Simulation summary

Within PET-OMAD-S (machine-learned potential), hexagonal PbSi (P6₃/mmc, #194) is found to have an average volume per atom of 24.7 Å³ per atom.
Within RPBE, otavite (CdCO3) (R-3c) (+4.5% biaxial strain in the (0001) plane) is found to have an average volume per atom of 12.9 Å³ per atom. In experiments on unstrained CdCO3 (R-3c), the volume is 11.39 Å³/atom (diffraction).
Within SevenNet-l3i5 (machine-learned potential), orthorhombic AsO₄Ta (Cmmm, #65) is found to have an average volume per atom of 12.5 Å³ per atom.
Within MACE-MPA-0+D3(BJ) (machine-learned potential), tetragonal BrCl₃Na₄ (I4/mmm, #139) (-0.75% equibiaxial strain in (100)) is found to have an average volume per atom of 22.5 Å³ per atom.
monoclinic AlAs₂Ga₃Sb₂ (Cm, #8) was studied in PET-MAD-S 1.6 (machine-learned potential), where its average volume per atom equals 26.0 Å³ per atom.
rhombohedral Sb (uniaxial strain ∥ [112̄0]: +1%) was studied in r²SCAN, where its average volume per atom equals 31.7 Å³ per atom. In the lab, unstrained Sb (R-3m) shows a volume of 30.21 Å³/atom (299 K, diffraction).
Within Tersoff (force field), B4 OZn (uniaxial strain ∥ [11̄00]: -2%) is found to have an average volume per atom of 11.8 Å³ per atom. In the lab, unstrained OZn (P63mc) shows a volume of 11.90 Å³/atom (298 K, diffraction).
Within PET-MAD-S 1.6 (machine-learned potential), low-temperature Ni₃Sn₂ (-2% equibiaxial strain in (001)) is found to have an average volume per atom of 14.5 Å³ per atom.
rhombohedral AlAs₄Ga₅P₂ (R3, #146) was studied in PBEsol, where its average volume per atom equals 21.8 Å³ per atom.
Within Stillinger-Weber (force field), Hg2SSe (Cm) (+0.8% biaxial strain in the (010) plane) is found to have an average volume per atom of 26.8 Å³ per atom.
LiBSe2 (Cm) (at 5 GPa) was studied in PET-OMat-S (machine-learned potential), where its average volume per atom equals 17.2 Å³ per atom.
monoclinic AlGa₅P₆ (Cm, #8) (uniaxial strain ∥ [010]: -3%) was studied in GFN1-xTB (tight binding), where its average volume per atom equals 22.0 Å³ per atom.
wurtzite GaN (P6₃mc, #186) was studied in PET-OMAD-S+D3(BJ) (machine-learned potential), where its average volume per atom equals 11.2 Å³ per atom. Experiment gives it a volume of 11.52 Å³/atom (diffraction).
NbWMo2S8 (Cm) (+1.2% uniaxial strain along [010]) was studied in GFN1-xTB (tight binding), where its average volume per atom equals 17.0 Å³ per atom.
cubic Hg₃P₂ (Pn3̄m, #224) was studied in r²SCAN, where its average volume per atom equals 25.2 Å³ per atom.
Within PBEsol, rhombohedral AlBi₂LaO₆ (R3, #146) (pressure: 7.5 GPa) is found to have an average volume per atom of 13.2 Å³ per atom.